Calculated properties

- scheelite-type CaMoO4 [I41/a]: rVV10 lattice parameter along the a axis 5.258 Å, c lattice constant 11.457 Å; vs experiment: a = 5.222, c = 11.425 Å (diffraction)
- Ca3WO6 [P21/c]: r²SCAN+D3 ΔEf -3.11 eV per atom; vs experiment: formation enthalpy = -2933 kJ/mol (298 K)
- NaInO2 [R-3m], on the r2SCAN structure: G0W0 from r²SCAN, plus r²SCAN's shift by spin-orbit coupling calculated E_gap 4.23 eV; vs experiment: band gap = 3.9 eV (rhombohedral delafossite, powder, diffuse reflectance spectroscopy)
- perovskite sodium magnesium fluoride [Pnma, #62]: B3LYP calculated E_gap 9.41 eV
- nickel: HSEsol local spin moment on Ni 0.94 μ_B; vs experiment: ordered moment = 0.6 μB (fcc, for Ni, 0 K, neutron diffraction)
- lawrencite (FeCl2) [R-3m]: PET-OMATPES (a learned potential that was trained on r²SCAN), at its own relaxed structure and not DFT's atomic volume 22.1 Å³ per atom; vs experiment: volume = 21.91 Å³/atom (diffraction)
- Ba2GaSe4 [P21/c]: optB86b-vdW lattice parameter along the a axis 13.232 Å, length of lattice vector b 6.438 Å, c lattice constant 20.570 Å, β 104.46 deg; vs experiment: a = 13.239, b = 6.431, c = 20.643 Å (single crystal, single-crystal X-ray diffraction, on the paper's own axes)
- barium manganese arsenide [I4/mmm, #139]: AM05 (remark: in its own antiferromagnetic order) net spin moment 0.00 Bohr magnetons per atom
- alpha-dysprosium(III) sulfide: HSE06+D3 (remark: 4f levels left out) calculated E_gap 1.35 eV; vs experiment: band gap = 1.77 eV (orthorhombic)
- zinc blende copper(I) bromide: DFT-r2SCAN (remark: without LO-TO splitting) ω_max(Γ) 132 cm^-1; vs experiment: highest zone-centre phonon = 135 cm⁻¹ (77 K, inelastic neutron scattering)
- rock-salt KBr [Fm-3m]: optB88-vdW TO phonon frequency at Γ 122 cm^-1; vs experiment: zone-centre TO phonon = 119 cm⁻¹ (NaCl structure, electric-field-induced Raman)
- DyFeO3 [Pnma]: B3LYP high-frequency dielectric constant 5.30
- black orthorhombic cesium lead iodide: DFT-PBEsol lattice parameter along the a axis 8.962 Å, length of lattice vector b 12.372 Å, c lattice constant 8.364 Å; vs experiment: a = 8.864, b = 12.484, c = 8.578 Å (295 K, diffraction, on the paper's own axes)
- RbTbSe2 [R-3m, #166], r2SCAN+rVV10 optimized structure: CAM-B3LYP (remark: 4f levels left out) calculated Eg^dir 6.29 eV
- RbCuZrS3 [Cmcm]: r²SCAN+D4 lattice parameter along the a axis 3.753 Å, length of lattice vector b 14.617 Å, c lattice constant 9.804 Å; vs experiment: a = 3.76 Å (single crystal, 293 K, single-crystal X-ray diffraction, on the paper's own axes)
- alpha-sodium metavanadate [C2/c, #15]: DFT (LDA) atomic volume 13.1 Å³ per atom; vs experiment: NaVO3 (Cc): volume = 13.74 Å³/atom (diffraction)
- α-tantalum: BLYP net spin moment 0.00 Bohr magnetons per atom
- BeAl2O4 [Pnma]: revTPSS lattice parameter along the a axis 9.443 Å, length of lattice vector b 5.498 Å, c lattice constant 4.446 Å; vs experiment: a = 9.404, b = 5.476, c = 4.427 Å (diffraction, on the paper's own axes)
- Ag2PdO2 [Immm, #71]: optB86b-vdW atomic volume 13.6 Å³ per atom; vs experiment: volume = 13.56 Å³/atom (diffraction)
- orthorhombic perovskite neodymium scandate: DFT-HSE06 (remark: of the electrons alone, at long wavelengths) index of refraction 2.06, optical birefringence 0.0489; vs experiment: NdScO3 (Pnma): refractive index = 2.15 (film, ellipsometry at 400 nm)
- Pb5S2I6 [C2/m], on the r2SCAN+rVV10 structure: DFT-HSE06 calculated Eg^dir 2.45 eV; vs experiment: band gap = 1.73 eV (diffuse reflectance)
- ErPdSb [F-43m]: DFT-r2SCAN (remark: 4f levels left out) calculated Eg^dir 1.08 eV
- barium magnesium fluoride [Cmc21, #36]: revTPSS ΔEf -3.69 eV per atom
- orthorhombic terbium manganite: r²SCAN+D3 atomic volume 11.2 Å³ per atom; vs experiment: volume = 11.49 Å³/atom (diffraction)
- rock salt barium telluride [Fm-3m, #225]: DFT-r2SCAN atomic volume 44.0 Å³ per atom; vs experiment: volume = 42.62 Å³/atom (diffraction)
- mercury chromium sulfide [Fd-3m, #227]: RPBE local spin moment on Cr 2.77 μ_B; vs experiment: ordered moment = 2.7 μB (for Cr, give or take 0.1, at 1.5 K, by neutron diffraction, on a powder)
- wurtz-stannite Li2CdGeS4: RPBE ΔEf -0.84 eV per atom
- GdScS3 [Pnma]: r²SCANh calculated Eg^dir 2.85 eV; vs experiment: band gap = 2.1 eV (optical band gap)
- platinum(II) sulfide [P42/mmc, #131]: DFT-PBEsol atomic volume 18.3 Å³ per atom; vs experiment: volume = 18.36 Å³/atom (diffraction)
- demicheleite-(I) (BiSI) [Pnma]: vdW-DF-cx ΔEf -0.45 eV per atom; vs experiment: formation enthalpy = -116.3 kJ/mol (powder, 298 K, decomposition pressure measurements)
- spinel zinc chromite: PBE+D3 static dielectric constant 11.2
- D022 titanium trialuminide [I4/mmm, #139]: OFR2 lattice parameter along the a axis 3.814 Å, c lattice constant 8.533 Å; vs experiment: a = 3.85, c = 8.59 Å (D0_22)